{"compound": "TeSO4", "space_group": "Ima2", "method": "HSE06", "computed electronic band gap [eV]": 4.42}
{"compound": "Na2AcYS4", "space_group": "P2/m", "system": "at 1.5 GPa", "method": "HSE06", "frequency of the lowest Γ-point optical mode (negative values denote imaginary frequencies) [cm^-1]": 60.95}
{"compound": "Y6CoO12", "space_group": "R-3", "system": "on the lattice of Sc6CoO12", "method": "HSE06", "remark": "doubtful: the run may have ended in a false, metastable or unconverged electronic or spin state", "maximum local spin moment [μB]": 1.742}
{"compound": "NiAl2", "space_group": "Fm-3m", "method": "LDA", "volume per atom [Å3/atom]": 14.5}
{"compound": "magnesium hafnium fluoride (MgHfF₆)", "space_group": "C2/m, no. 12", "method": "r²SCAN", "me* [mₑ]": 0.62}
{"compound": "CdGePAs", "space_group": "I212121", "method": "r2SCAN+SOC", "remark": "doubtful: it includes the strain energy of another functional's geometry", "formation energy per atom [eV atom⁻¹]": -0.16}
{"compound": "SrGaB₂O₆", "space_group": "R-3, no. 148", "method": "MACE-MPA-0 (machine-learned potential)", "remark": "without LO-TO splitting", "highest-frequency Γ mode without LO–TO splitting [cm^-1]": 1075}
{"compound": "HfZr₄Ga intermetallic", "space_group": "P4/mmm, no. 123", "method": "r²SCAN", "remark": "doubtful", "c-axis unscreened plasma energy [eV]": 2.849}
{"compound": "SnZnS2", "space_group": "R3m", "method": "rev-vdW-DF2", "me* [mₑ]": 0.47}
{"compound": "ZnGaAlSe3Te", "space_group": "P1", "method": "GGA-PBEsol", "ε(0)": 10.7}
{"compound": "V₅Pd intermetallic", "space_group": "Cmmm, no. 65", "method": "PET-OMAD-S (machine-learned potential)", "GH [GPa]": 66.38, "Hill Young's modulus EH [GPa]": 178.3, "Poisson's ratio (Voigt–Reuss–Hill average)": 0.343, "polycrystalline longitudinal sound velocity [km/s]": 6.044, "isotropic aggregate VS [km/s]": 2.956, "Debye temperature (elastic) [K]": 418.8}
{"compound": "CdZn4Te5", "space_group": "R3m", "method": "LDA", "volume per atom [Å3/atom]": 28.5}
{"compound": "magnesium thorium bromide (MgThBr₆)", "space_group": "P-31m, no. 162", "method": "HSE06+D3(BJ)", "elastic stiffness constant C33 [GPa]": 67.74, "elastic stiffness constant C44 [GPa]": 1.82, "maximum phonon frequency at Γ (simulation cell) [cm^-1]": 307.6, "Poisson's ratio (Voigt–Reuss–Hill average)": 0.302}
{"compound": "TeP₂O₆F₂", "space_group": "P-3, no. 147", "system": "(0001) in-plane biaxial strain of +1%, no out-of-plane cell relaxation", "method": "HSE06+BSE", "electron–hole binding energy of the lowest direct excitonic state [eV]": 0.873, "lowest bright exciton energy [eV]": 4.191, "refractive index n at 589 nm with electron-hole interaction": 1.905}
{"compound": "gadolinium sodium indium sulfide (Gd₃Na₂InS₆)", "space_group": "C2/m, no. 12", "method": "SevenNet-0 (machine-learned potential)", "GH [GPa]": 22.61, "Hill Young's modulus EH [GPa]": 57.74, "Poisson's ratio (Voigt–Reuss–Hill average)": 0.277, "polycrystalline longitudinal sound velocity [km/s]": 3.973, "isotropic aggregate VS [km/s]": 2.208, "Debye temperature (elastic) [K]": 251.7}
{"compound": "TaPt₂SSe₅", "space_group": "P3m1, no. 156", "method": "HSE06+D3(BJ)", "computed electronic band gap [eV]": 0.00}
{"compound": "gold indium gallium sulfide (Au₂InGaS₄)", "space_group": "I-4, no. 82", "method": "HSE06", "formation energy per atom [eV atom⁻¹]": -0.42}
{"compound": "magnesium cadmium telluride (MgCdTe₂)", "space_group": "P4/mmm, no. 123", "method": "HSEsol", "volume per atom [Å3/atom]": 26.4}
{"compound": "InGaNSb", "space_group": "R3m, no. 160", "method": "HISS", "computed electronic band gap [eV]": 0.00}
{"compound": "VFe₃ intermetallic", "space_group": "Pm-3m, no. 221", "system": "+1% strain along [111], no Poisson relaxation", "method": "LDA", "remark": "doubtful", "computed electronic band gap [eV]": 0.00}
{"compound": "silver hafnium tungsten oxide (Ag₂HfWO₆)", "space_group": "R-3, no. 148", "method": "LDA", "hole effective mass mh* harmonically averaged over directions [mₑ]": 1.907}
{"compound": "lithium cadmium lead bromide (Li₂CdPbBr₆)", "space_group": "R3, no. 146", "method": "LDA", "remark": "doubtful: it includes the strain energy of another functional's geometry", "formation energy per atom [eV atom⁻¹]": -1.37}
{"compound": "magnesium cadmium sulfide (MgCd₅S₆)", "space_group": "R3, no. 146", "system": "same cell size and shape as MgCd₅Se₆", "method": "AM05", "computed lowest direct band-gap energy E_dir [eV]": 1.140}
{"compound": "iron sulfide (Fe₅S₄)", "space_group": "I4/m, no. 87", "method": "r²SCAN", "volume per atom [Å3/atom]": 15.3}
{"compound": "CoPt8", "space_group": "I4/mmm", "system": "+1.5% biaxial strain in the (001) plane, other dimensions held", "method": "r2SCAN+rVV10", "near-Fermi-level density of states (DOS, window half-width ≈ 0.2 eV) [states/eV per atom]": 1.053, "spin polarization near the Fermi level [%]": -17.14, "maximum local spin moment [μB]": 2.362, "elastic strain energy [meV atom⁻¹]": 11.48, "avg. in-plane stress (+ = tension) [GPa]": 7.936}
{"compound": "Ga2O3", "space_group": "Pbcn", "system": "+1% biaxial strain in the (010) plane, other dimensions held", "method": "r²SCAN", "frequency of the lowest Γ-point optical mode (negative values denote imaginary frequencies) [cm^-1]": 134.0}
{"compound": "Sc2AsPO6", "space_group": "R3m", "method": "GGA-PBEsol", "volume per atom [Å3/atom]": 14.2}
{"compound": "Pd₃Zn intermetallic", "space_group": "P-6m2, no. 187", "method": "rSCAN", "volume per atom [Å3/atom]": 14.6}
{"compound": "magnesium niobium oxide (Mg₂NbO₃)", "space_group": "C2/m, no. 12", "method": "GGA-PBEsol", "formation energy per atom [eV atom⁻¹]": -2.42}
{"compound": "tungsten dinitride (WN₂)", "space_group": "P-6m2, no. 187", "method": "r2SCAN+rVV10+SOC", "volume per atom [Å3/atom]": 9.5, "experiment": "WN2 (R-3m): volume = 13.18 Å³/atom (diffraction)"}
{"compound": "indium gallium aluminum phosphide (InGaAl₂P₄)", "space_group": "Amm2, no. 38", "system": "(001) biaxial strain, ε = -0.5%", "method": "GFN1-xTB (tight binding)", "volume per atom [Å3/atom]": 22.6}
{"compound": "SnCdSeTe", "space_group": "P63mc", "method": "r2SCAN+rVV10+SOC", "remark": "doubtful: it includes the strain energy of another functional's geometry", "formation energy per atom [eV atom⁻¹]": -0.34}